{"compound": "monoclinic tantalum niobium nitride TaNb3N4", "space_group": "C2/m", "system": "at 10 GPa", "method": "DFT-PBEsol", "density of states N(E) averaged over approximately E_F ± 0.2 eV [states/eV per atom]": 0.411}
{"compound": "cubic zirconium selenide ZrSe2", "space_group": "Fm-3m", "method": "DFT-r2SCAN", "remark": "doubtful", "density of states N(E) averaged over approximately E_F ± 0.2 eV [states/eV per atom]": 0.305}
{"compound": "trigonal AlGa3N3As", "space_group": "P3m1", "method": "DFT-PBE", "density of states N(E) averaged over approximately E_F ± 0.2 eV [states/eV per atom]": 0.158}
{"compound": "tetragonal zirconium tungsten selenide ZrWSe5", "space_group": "I4mm", "method": "GFN1-xTB (tight binding)", "density of states N(E) averaged over approximately E_F ± 0.2 eV [states/eV per atom]": 0.522}
{"compound": "Zr2Ti3N5", "space_group": "R-3m", "method": "DFT (LDA)", "density of states N(E) averaged over approximately E_F ± 0.2 eV [states/eV per atom]": 0.380}
{"compound": "NbTaV2Si4", "space_group": "Pmmm", "system": "at 8 GPa", "method": "DFT-PBEsol", "density of states N(E) averaged over approximately E_F ± 0.2 eV [states/eV per atom]": 0.580}
{"compound": "orthorhombic Ta3Nb3Sn2 intermetallic", "space_group": "Pmm2", "system": "-2% uniaxial strain along [100]", "method": "DFT (LDA)", "density of states N(E) averaged over approximately E_F ± 0.2 eV [states/eV per atom]": 1.084}
{"compound": "tetragonal Ti4Co5Ni intermetallic", "space_group": "P4/mmm", "method": "DFT-r2SCAN", "density of states N(E) averaged over approximately E_F ± 0.2 eV [states/eV per atom]": 0.726, "spin polarization P close to the Fermi level [%]": -3.56, "largest local magnetic moment (spin contribution) [Bohr magnetons]": 1.617}
{"compound": "orthorhombic barium aluminum silicide Ba3Al2Si2", "space_group": "Immm", "system": "-3% biaxial strain in the (100) plane", "method": "DFT-PBE", "density of states N(E) averaged over approximately E_F ± 0.2 eV [states/eV per atom]": 0.459, "strain energy [meV atom⁻¹]": 15.12, "mean in-plane stress (negative in compression) [GPa]": -2.698}
{"compound": "hexagonal tantalum niobium carbide TaNbC2", "space_group": "P-6m2", "system": "-2.4% biaxial strain in the (11-20) plane", "method": "DFT-PBE", "density of states N(E) averaged over approximately E_F ± 0.2 eV [states/eV per atom]": 0.800, "mean Fermi speed [10⁵ m/s]": 3.373, "strain energy [meV atom⁻¹]": 28.30, "mean in-plane stress (negative in compression) [GPa]": -16.58}
{"compound": "orthorhombic indium copper antimonide In3Cu3Sb2", "space_group": "Pmm2", "method": "DFT (LDA)", "density of states N(E) averaged over approximately E_F ± 0.2 eV [states/eV per atom]": 0.430}
{"compound": "TaTiRu2Co2", "space_group": "Imm2", "system": "-1.5% biaxial strain in the (010) plane", "method": "DFT-r2SCAN", "density of states N(E) averaged over approximately E_F ± 0.2 eV [states/eV per atom]": 1.153, "strain energy [meV atom⁻¹]": 8.104, "mean in-plane stress (negative in compression) [GPa]": -6.155}
{"compound": "rhombohedral silver iodide Ag2I3", "space_group": "R-3c", "method": "DFT (LDA)", "remark": "doubtful: it relaxed to a cell whose proportions differ from the given one's by over 8%", "density of states N(E) averaged over approximately E_F ± 0.2 eV [states/eV per atom]": 0.923}
{"compound": "Be3MnCoZn3", "space_group": "P-4m2", "system": "+4.5% shear strain between [110] and [001]", "method": "DFT (LDA)", "density of states N(E) averaged over approximately E_F ± 0.2 eV [states/eV per atom]": 0.494, "spin polarization P close to the Fermi level [%]": 12.38, "largest local magnetic moment (spin contribution) [Bohr magnetons]": 1.598, "strain energy [meV atom⁻¹]": 6.893, "shearing stress [GPa]": 4.847}
{"compound": "trigonal lithium silver oxide Li2Ag4O3", "space_group": "P-3m1", "system": "at 4 GPa", "method": "rSCAN", "density of states N(E) averaged over approximately E_F ± 0.2 eV [states/eV per atom]": 0.436}
{"compound": "orthorhombic Ti4CN3", "space_group": "Pmmm", "system": "+4.5% biaxial strain in the (001) plane", "method": "DFT-PBE", "density of states N(E) averaged over approximately E_F ± 0.2 eV [states/eV per atom]": 0.388}
{"compound": "Se", "space_group": "Pbam", "method": "DFT (LDA)", "density of states N(E) averaged over approximately E_F ± 0.2 eV [states/eV per atom]": 0.483}
{"compound": "tetragonal Na2Mg3P2S", "space_group": "P4/mmm", "system": "-2.4% biaxial strain in the (001) plane", "method": "WC", "density of states N(E) averaged over approximately E_F ± 0.2 eV [states/eV per atom]": 0.184, "strain energy [meV atom⁻¹]": 9.245, "mean in-plane stress (negative in compression) [GPa]": -3.334}
{"compound": "orthorhombic zinc copper silicide ZnCuSi2", "space_group": "Pmn21", "method": "DFT (LDA)", "density of states N(E) averaged over approximately E_F ± 0.2 eV [states/eV per atom]": 0.373}
{"compound": "tetragonal MnAu2 intermetallic", "space_group": "I4/mmm", "system": "+1.5% biaxial strain in the (001) plane", "method": "revPBE", "density of states N(E) averaged over approximately E_F ± 0.2 eV [states/eV per atom]": 0.325, "mean Fermi speed [10⁵ m/s]": 7.973, "spin polarization P close to the Fermi level [%]": -4.12, "largest local magnetic moment (spin contribution) [Bohr magnetons]": 3.899, "measured": "unstrained MnAu2 (I4/mmm): ordered moment = 3.6 μB (powder, for Mn, 0 K, neutron diffraction)"}
{"compound": "Fe2PCl", "system": "two-dimensional structure, -0.5% uniaxial strain along a shortest lattice vector", "method": "LDA (VWN)", "remark": "doubtful: the cells may differ in a second way, such as a distortion that only some of them made, so their differences needn't come from the stated change", "density of states N(E) averaged over approximately E_F ± 0.2 eV [states/eV per atom]": 0.830, "spin polarization P close to the Fermi level [%]": -20.33, "largest local magnetic moment (spin contribution) [Bohr magnetons]": 1.999}
{"compound": "orthorhombic cadmium tin mercury selenide CdSnHg2Se4", "space_group": "Pmmm", "system": "-3% biaxial strain in the (001) plane", "method": "DFT-PBEsol", "remark": "doubtful: the k-mesh, or the interpolation on it, may be too coarse", "density of states N(E) averaged over approximately E_F ± 0.2 eV [states/eV per atom]": 0.218}
{"compound": "tetragonal niobium boride Nb2B", "space_group": "I4/mcm", "method": "LAK", "density of states N(E) averaged over approximately E_F ± 0.2 eV [states/eV per atom]": 0.491}
{"compound": "hexagonal hafnium niobium molybdenum nitride Hf2NbMoN4", "space_group": "P-6m2", "system": "+1% biaxial strain in the (0001) plane", "method": "DFT (LDA)", "density of states N(E) averaged over approximately E_F ± 0.2 eV [states/eV per atom]": 0.448}